Computed values

At the OFR2 level, MnFe5Sn2 intermetallic (Amm2) shows a calculated band gap of 0.00 eV.
According to optB86b-vdW, scandium tungsten antimonide (Sc6WSb2) (P-62m) (remark: doubtful: it includes the strain energy of another functional's geometry) has a formation energy of -0.52 eV per atom.
According to r2SCAN+rVV10+SOC, V3W3Mo2 intermetallic (Immm) has a calculated band gap of 0.00 eV.
At the r2SCAN level, Al substituting for Si in LaRh6Si3Sb (P-6m2) (1 in 9) shows a density of states within about 0.4 eV of the Fermi level of 0.389 states/eV per atom.
At the HSE06 level, NiAu5 (C2/m) shows a calculated band gap of 0.00 eV.
At the PET-OMat-S (machine-learned potential) level, neutral C_N in Mo3ZrC2N2 (C2/m) (32-atom cell, chemical potentials of the pure elements) shows a formation energy of 1.50 eV.
According to r2SCAN-L, niobium nickel germanide (NbNiGe) (Pnma) (remark: doubtful: it includes the strain energy of another functional's geometry) has a formation energy of -0.47 eV per atom.
According to r2SCAN, a neutral Cl-on-S antisite in Hg3ZrS2Cl6 (P21/c) (48-atom cell) has a net spin moment of the cell of 1.002 μB and a largest spin moment on one atom of 0.334 μB.
As measured, CoTi (Pm-3m) has a = 2.988 Å (cubic). According to r2SCAN, CsCl-type CoTi has a lattice constant a of 2.990 Å, a density of 6.635 g/cm³, a mean distance to the nearest neighbour of 2.589 Å and a mean distance from Ti to its 8 nearest neighbours of 2.589 Å.
At the PET-MAD-S 1.6 (machine-learned potential) level, neutral V_Nb (site 2 of 3) in calcium niobium oxide (CaNb3O8) (Cm) (36-atom cell, chemical potentials of the pure elements) shows a formation energy of 8.53 eV.
According to MS-PBEl, silver palladium indium antimonide (Ag3Pd3InSb) (Imm2) has a formation energy of -0.22 eV per atom.
According to PBEsol, neutral V_Zn (site 3 of 4) in Zn7Ga3 intermetallic (P-1) (calculated in a cell of 30 atoms) has a mean outward shift of the defect site's first shell of neighbours of -0.099 Å and a largest shift of a host atom of 0.434 Å.
According to PBEsol, the (11-20) face of Co2PtNiCu4 intermetallic (P3m1) (t_film = 6.4 Å) has a surface energy of 2.12 J/m².
At the PBEsol level, strontium gold phosphide (SrAuP) (Cmc21) shows a bulk modulus of 46 GPa.
At the LDA level, the (11-20) face of SnCd4S4Se (R3m) (t_film = 3.9 Å) shows a calculated smallest direct gap of 2.008 eV.
At the LDA level, the (110) face of Ta5Cr intermetallic (C2/m) (t_film = 9.1 Å) shows a work function of 3.50 eV.
According to r2SCAN+D3(BJ), a neutral Bi-on-Ti antisite in Hf3TiBi4 (Pmmn) (32-atom cell) has a density of states within about 0.4 eV of the Fermi level of 0.620 states/eV per atom.
At the rev-vdW-DF2 level, an atomically thin sheet of CoSbS3 (C2/m) (layer count 1) shows a cleavage energy of 0.36 J/m².
According to r2SCAN, Ta_Zr (14-fold site) in Zr5Ga4 intermetallic (P63/mcm) (1/20 substitution) has a substitution energy of 0.54 eV.
At the r2SCAN level, Ru5NiIr5Co intermetallic (Imm2) shows a net magnetic moment of 0.19 μB per atom.
According to PBEsol, Fe3PtNi3 intermetallic (I4mm) has a density of states within about 0.4 eV of the Fermi level of 1.149 states/eV per atom, a spin polarisation near the Fermi level of -36.15 % and a largest spin moment on one atom of 2.697 μB.
In experiments on bulk LaSF (P4/nmm), the band gap is 2.71 eV (powder, diffuse reflectance). At the LDA level, the (11-20) surface of LaSF (P-6m2) (4.1 Å film) shows a calculated band gap of 1.40 eV.
According to vdW-DF-cx, Au_Pt (site 2 of 5) in V3FePt12 intermetallic (P4/mmm) (4.17% Au doping) has a density of states within about 0.4 eV of the Fermi level of 1.114 states/eV per atom, a spin polarisation near the Fermi level of 22.91 %, a net spin moment of the cell of 15.35 μB and a largest spin moment on one atom of 3.208 μB.
At the revTPSS level, Sc_Hf (15-fold site) in hafnium titanium palladium arsenide (Hf2TiPd4As4) (P1) (1/6 substitution) (remark: doubtful: it includes the strain energy of another functional's geometry) shows a substitution energy of -0.43 eV.